Calculated properties

[DFT-r2SCAN] layered lithium chromium oxide, [0001] axis strained by +1.6%, remaining dimensions unchanged (remark: not the ground state): effective mass of electrons = 1.20 m_e
[PET-OMat-S (machine-learned potential)] Ga5Mn2 in P4/mbm, No. 127, 6 GPa: cell volume per atom = 14.1 Å^3/atom; vs lab value: Ga5Mn2 (P4/mbm) at ambient pressure: volume 15.19 Å³/atom (293 K, diffraction)
[DFT-r2SCAN] tungsten trioxide in P-421m, No. 113, ε_biax = +1% in the (110) plane: cell volume per atom = 14.2 Å^3/atom; vs lab value: unstrained WO3 (P21/c): volume 13.22 Å³/atom (diffraction)
[DFT-HSE06] GeTaV in Imma, No. 74 (remark: without LO-TO splitting): highest Γ-point phonon frequency = 438 cm⁻¹
[DFT-HSE06] BaLa2Nb2O9 in I4/mmm, +0.5% uniaxial strain along [100]: cell volume per atom = 14.2 Å^3/atom
[MACE-MPA-0 (machine-learned potential)] AuK5O2Pt in P4/mmm, No. 123 (remark: without LO-TO splitting): highest Γ-point phonon frequency = 432 cm⁻¹
[r2SCAN+rVV10] C5FeSe5 in C2/c: lattice constant a = 13.58 Å, lattice constant b = 7.680 Å, lattice constant c = 11.34 Å, mass per unit volume = 3.135 g/cm3, average distance from each atom to its closest neighbor = 1.692 Å, angle between the a and c axes of the conventional cell = 113.8 degrees
[DFT-r2SCAN] zinc polonide in F-43m, No. 216: Hill-averaged shear modulus G_H = 19.79 GPa, Young's modulus E in the Hill approximation = 51.35 GPa, second-order elastic constant C11 = 59.26 GPa, second-order elastic constant C12 = 33.77 GPa, second-order elastic constant C44 = 26.58 GPa, Hill-averaged Poisson ratio = 0.297
[BEEF-vdW] YSc3AlN5 in Imm2 (remark: doubtful): effective mass of electrons = 0.29 m_e
[DFT-PBEsol] SiC in P-4m2, +1% biaxial strain in the (001) plane, other dimensions held: near-Fermi-level density of states (DOS, window half-width ≈ 0.2 eV) = 0.256 states/eV per atom
[WC] BiO6Pb2Sc in Fm-3m, No. 225: effective mass of electrons = 0.39 m_e
[PBEsol+DMFT] MgNi2Ta in P4/mmm, No. 123: calculated band gap = 0.00 eV
[DFT-PBEsol] AlPtTcTi in F-43m, No. 216: Hill-averaged shear modulus G_H = 118.8 GPa, Young's modulus E in the Hill approximation = 302.9 GPa, second-order elastic constant C11 = 389.2 GPa, second-order elastic constant C12 = 142.2 GPa, second-order elastic constant C44 = 115.7 GPa, Hill-averaged Poisson ratio = 0.275
[DFT-HSE06] LaN4Rb2Re in I-4, No. 82: calculated lowest direct bandgap = 2.958 eV
[DFT-PBEsol] PdTe in Fm-3m, +1.5% biaxial strain in the (001) plane, other dimensions held: near-Fermi-level density of states (DOS, window half-width ≈ 0.2 eV) = 0.631 states/eV per atom, mean Fermi speed = 9.307 10⁵ m/s, E_strain = 7.742 meV atom⁻¹, mean biaxial stress (tension positive) = 3.803 GPa
[BLYP] AlCoPtTi in F-43m, No. 216: ΔE_f = -0.78 eV/atom
[optPBE-vdW] LaS4V in I41/a, No. 88: calculated lowest direct bandgap = 0.750 eV
[GAM] BiMnPd5 in P4/mmm, No. 123, up-up-down spin configuration: magnetic moment per atom = 0.22 μB per atom
[DFT-r2SCAN] B2 ScAg in Pm-3m: B_0 = 89 GPa
[DFT-PBEsol] NiPd2 in P-3m1, No. 164: second-order elastic constant C12 = 155.3 GPa, second-order elastic constant C13 = 136.3 GPa, second-order elastic constant C33 = 347.0 GPa, second-order elastic constant C44 = 73.86 GPa, maximum spin magnetic moment on a single atom = 0.885 μB, Hill-averaged Poisson ratio = 0.332
[HSE03] ordered Mg2Sn0.5Si0.5O4 in P3m1, No. 156, [1-100] axis strained by +2%, remaining dimensions unchanged: calculated band gap = 4.43 eV
[PET-OMAD-S (machine-learned potential)] InGeTe3 in P-31m (remark: doubtful: it includes the strain energy of another functional's geometry): ΔE_f = -0.15 eV/atom
[DFT-r2SCAN] Al3GaN3P in P1, No. 1: cell volume per atom = 12.7 Å^3/atom
[DFT-PBEsol] EuPtAl2 in R3m: ΔE_f = -0.77 eV/atom
[rev-vdW-DF2] H2INa in P21/m, No. 11 (remark: without LO-TO splitting): highest Γ-point phonon frequency = 4308 cm⁻¹
[MACE-MPA-0 (machine-learned potential)] Fe3Ni4W in I4/mmm, No. 139 (remark: without LO-TO splitting): highest Γ-point phonon frequency = 262 cm⁻¹
[DFT-r2SCAN] ilmenite CdSnO3 in R-3, +2% uniaxial strain along [11-20]: E_strain = 2.916 meV atom⁻¹, stress along the uniaxial loading direction (positive for tension) = 3.647 GPa
[DFT-r2SCAN] CuMgRuZn in Pmmm, No. 47, ε_biax = +2.4% in the (001) plane: near-Fermi-level density of states (DOS, window half-width ≈ 0.2 eV) = 0.435 states/eV per atom, mean Fermi speed = 4.361 10⁵ m/s, E_strain = 11.55 meV atom⁻¹, mean biaxial stress (tension positive) = 5.336 GPa
[DFT (LDA)] CNVW in P3m1, No. 156, cell parameters taken from NbWCN: near-Fermi-level density of states (DOS, window half-width ≈ 0.2 eV) = 0.659 states/eV per atom
[HISS] ordered LaZnAl0.75In0.25 in Pm, No. 6, uniaxial [100] strain of -1.5%: cell volume per atom = 23.7 Å^3/atom
[DFT-PBEsol] Ti5Zn3 in Cmmm, No. 65: θ_D from elastic constants = 402.9 K
[DFT-HSE06] Au3S3TaTe in R3m, No. 160: effective mass of electrons = 0.28 m_e